{"formula": "4H-Ge", "case": "neutral V_{Ge} defect (site 2 of 2), biaxially strained by -3% in the (0001) plane, cell of 32 atoms", "xc": "PBE", "mean radial shift ⟨Δr⟩ of the defect's first neighbours (negative if inward) [angstrom]": -0.436, "maximum host-atom displacement [angstrom]": 0.457}
{"formula": "orthorhombic GeS", "case": "2D slab, 4-layer", "xc": "rev-vdW-DF2", "electron effective mass m* [m_e]": 1.78}
{"formula": "V2FeCoPd6Ni6", "sg": "I-42m", "xc": "PBEsol", "average volume per atom [Å³/atom]": 12.4}
{"formula": "Ge2SbScSe5", "sg": "P3m1", "xc": "rev-vdW-DF2", "calculated VBM–CBM gap [eV]": 0.59}
{"formula": "oP10-FeB4", "xc": "LDA", "remark": "doubtful: it includes the strain energy of another functional's geometry", "formation energy per atom [eV atom⁻¹]": -0.24}
{"formula": "KAlF4", "case": "(100) film, about 7 Å thick (on the ordered crystal's own axes), with Cl for the outermost F", "xc": "HSEsol", "calculated VBM–CBM gap [eV]": 6.53}
{"formula": "ZnSrPF (100) surface", "sg": "P4/nmm", "case": "4.0 Å thick layer", "xc": "PBE0@PBE", "E_vac − E_CBM [eV]": 2.57}
{"formula": "NbLuS6", "sg": "Pm", "xc": "PBE+D3(BJ)", "mean interlayer distance [angstrom]": 8.947}
{"formula": "Ga3AlP2As2", "sg": "Cm", "xc": "HSE06@PBE", "calculated direct band gap [eV]": 1.907}
{"formula": "HgZn2MgTe4", "sg": "I-42m", "xc": "PBEsol", "crystallographic density Dx [g/cm^3]": 5.855, "⟨dNN⟩ [angstrom]": 2.677, "a [angstrom]": 6.221, "c-axis lattice parameter [angstrom]": 12.70, "average distance d_avg from Zn to the 4 nearest atoms [angstrom]": 2.641, "average distance d_avg from Hg to the 4 nearest atoms [angstrom]": 2.807}
{"formula": "K3As", "sg": "P63/mmc", "case": "Ge substituting for As, 1 in 6", "xc": "LDA", "remark": "doubtful: the moment doesn't fit the electron count, so bands are partly filled on this k-mesh", "net μ_spin per cell [μ_B]": 1.25, "highest spin moment of any atom [μ_B]": 0.795}
{"formula": "Al4CuRu", "sg": "I422", "case": "neutral Cu_{Ru} defect, supercell size: 24 atoms", "xc": "vdW-DF-cx", "mean density of states in a window of roughly ±0.4 eV centred on EF [states/eV per atom]": 0.460}
{"formula": "InS", "case": "2D slab", "xc": "PBEsol", "ionization energy [eV]": 6.42}
{"formula": "NaKBr2F8", "sg": "I422", "case": "neutral V_{Br} defect, supercell size: 24 atoms", "xc": "HSE06@PBE", "remark": "doubtful", "calculated largest gap near EF [eV]": 2.546}
{"formula": "Mo3NbS5Se3", "sg": "P3m1", "case": "neutral Se_{S} defect (site 3 of 5), 36-site supercell, all Δμ = 0 relative to the elemental phases", "xc": "PET-MAD-S 1.6 (machine-learned potential)", "remark": "doubtful: it includes the strain energy of another functional's geometry", "defect formation energy [eV]": 0.59}
{"formula": "vacancy-ordered double perovskite ZrRb2Cl6", "sg": "Fm-3m", "xc": "r2SCAN", "average volume per atom [Å³/atom]": 29.6, "experiment": "volume = 29.29 Å³/atom (diffraction)"}
{"formula": "Ga2ZnNa6", "sg": "C2/m", "xc": "PET-OMat-S (machine-learned potential)", "remark": "doubtful", "formation energy per atom [eV atom⁻¹]": -0.01}
{"formula": "CoPt2Ni", "sg": "Pmmm", "case": "(110) surface, 6.4 Å film", "xc": "BLYP", "mean density of states in a window of roughly ±0.2 eV centred on EF [states/eV per atom]": 1.315, "spin polarization near the Fermi level [%]": -64.66, "highest spin moment of any atom [μ_B]": 1.954}
{"formula": "B31 NiSi (001) surface", "case": "5.6 Å thick layer", "xc": "PBE", "⟨dNN⟩ [angstrom]": 2.257, "extent of the slab's atomic coordinates along the surface normal [angstrom]": 4.211, "shortest nearest-neighbor distance [angstrom]": 2.242}
{"formula": "SnHfSe4", "sg": "C2/m", "case": "2D slab, 1L", "xc": "LDA", "ionization energy [eV]": 5.96}
{"formula": "AuBr", "case": "Te_{Br} defect in a sheet, with 25% tellurium", "xc": "HSE06", "remark": "doubtful: the k-mesh, or the interpolation on it, may be too coarse", "E_vac − EF [eV]": 5.75}
{"formula": "β-Ga2O3", "sg": "C2/m", "case": "(100) surface, 17.9 Å film", "xc": "HSE06@PBE", "E_vac − E_CBM [eV]": 4.43, "experiment": "electron affinity = 4 eV (single crystal, (100) face, photoemission spectroscopy)"}
{"formula": "Zn2MgO3", "sg": "P3m1", "case": "neutral Zn_{i} defect, biaxially strained by +0.75% in the (0001) plane ({111} in cubic notation), cell of 24 atoms", "xc": "PBE", "maximum host-atom displacement [angstrom]": 0.172}
{"formula": "rocksalt HfC", "sg": "Fm-3m", "case": "neutral B_{i} defect, Hf-rich limit, 32-atom supercell", "xc": "PBE", "defect formation energy [eV]": 2.65}